First-principles data

| Crystal | Space group | System | Functional | Remark | Result | observed |
|---|---|---|---|---|---|---|
| VFePd3Ni3 | P-4m2 | - | WC | - | total magnetic moment per atom 0.66 μ_B/atom | - |
| Li3In | Fm-3m | (110) surface, 7.0 Å film | DFT (PBE) | - | mean NN distance 2.759 Å; film thickness measured between the outermost atomic centers 4.776 Å; minimum distance between any two atoms 2.637 Å | - |
| MgV2O6 | C2/m | neutral Mg-on-V antisite, 27-atom cell | DFT (PBE) | doubtful | total spin magnetic moment of the cell 3.001 μ_B | - |
| WSiC2 | P63mc | neutral Si-on-C antisite (3-fold site), 32-atom cell | DFT (PBE) | - | N(E) within ~0.4 eV of E_F 0.409 states/eV per atom | - |
| Sn2SeO3 | R-3m | As substituting for Se, 1 in 4 | PET-OMat-S (machine-learned potential) | - | substitution energy E_sub 1.72 eV | - |
| HfZr3TiN5 | R3m | - | DFT-LDA | - | a-axis lattice constant 3.149 Å; unit-cell parameter c 38.46 Å | - |
| IrTiO4 (100) surface | Cmmm, No. 65 | slab thickness = 9.5 Å | DFT (PBE) | - | theoretical E_gap 0.00 eV | - |
| monoclinic lithium carbonate | - | - | DFT (PBEsol) | - | m_e* 1.92 mₑ | - |
| Al3In2As5 (11-20) surface | R3m, No. 160 | slab thickness = 8.3 Å | DFT (PBEsol) | - | mean NN distance 2.480 Å; film thickness measured between the outermost atomic centers 7.086 Å; minimum distance between any two atoms 2.430 Å | - |
| hcp magnesium (0001) surface | P6_3/mmc, No. 194 | slab thickness = 20.6 Å | DFT (PBEsol) | - | mean NN distance 3.164 Å; film thickness measured between the outermost atomic centers 18.06 Å; minimum distance between any two atoms 3.158 Å | - |
| TiVO4 | Cmmm | (010) surface, 6.5 Å film | AM05 | - | theoretical E_gap 0.00 eV | - |
| PtTiSe2Te2 | P-3m1, No. 164 | substitutional bismuth impurity at the platinum site (BiPt), 1 of 4 replaced | r2SCAN+D3(BJ) | - | substitution energy E_sub 2.17 eV | - |
| molybdenum diselenide (MoSe2) | P2_1/m, No. 11 | 2D sheet, 4-layer slab | SCAN | - | E_vac − E_F 5.34 eV | MoSe2 (hexagonal monolayer, P63/mmc): work function 4.35 eV (monolayer, film, 300 K, UPS) |
| gallium(II) sulfide (GaS) | R-3m, No. 166 | 2D sheet, 2-layer slab | HSE06@PBE | - | theoretical direct gap E_g,dir 2.976 eV | GaS (3-layer polytype, R-3m): band gap 2.55 eV (film, room-temperature photoluminescence) |
| MoSeTe | - | neutral antisite tellurium on the selenium sublattice (TeSe) in a sheet, periodic cell with 36 atoms | DFT (PBE) | - | separation of the outermost nuclei along the surface normal 3.764 Å; mean outward NN displacement Δr around the defect 0.025 Å; largest atomic shift in the host crystal 0.093 Å | - |
| CdBrI | P3m1, No. 156 | 2D sheet, 2-layer slab | HSE06@PBE | - | theoretical direct gap E_g,dir 3.071 eV | - |
| Zn2SrSb2 | P-3m1, No. 164 | - | DFT (PBEsol) | - | a-axis lattice constant 4.481 Å; unit-cell parameter c 7.609 Å; mass density 5.797 g/cc; mean NN distance 2.810 Å; minimum distance between any two atoms 2.687 Å | a = 4.5, c = 7.716 Å (polycrystal, powder X-ray diffraction) |
| GeBiSbTe4 | - | sheet | DFT (PBEsol) | - | E_f -0.10 eV per atom | - |
| face-centered cubic ruthenium (111) surface | - | slab thickness = 4.3 Å | MACE-MPA-0 (machine-learned potential) | - | surface energy σ 2.15 J m-2 | - |
| Zr2S3Se | - | 2D sheet | HSE06 hybrid DFT | - | theoretical E_gap 1.46 eV | - |
| BiSb3SeTe5 | R3m, No. 160 | substitutional nitrogen impurity at the selenium site (NSe), 1 of 4 replaced | PBE+D3(BJ) | - | substitution energy E_sub 2.49 eV | - |
| α′-FeCo | - | - | DFT (PBE) | - | E_f -0.07 eV per atom | - |
| CaLiP (10-10) surface | P-62m, No. 189 | slab thickness = 18.0 Å | HSE06@PBE | - | ionisation energy 3.30 eV | - |
| ZrSSe | Imma | (110) surface, 10.7 Å film | r2SCAN meta-GGA | - | mean NN distance 2.525 Å; film thickness measured between the outermost atomic centers 8.765 Å; minimum distance between any two atoms 2.433 Å | - |